Benchmark for KEuGe2O6 (C2/c)

### Volume
| source | value | notes |
|---|---|---|
| r²SCAN | 14.87 Å³/atom | calculated |
| measured | 14.78 Å³/atom | 293 K, diffraction |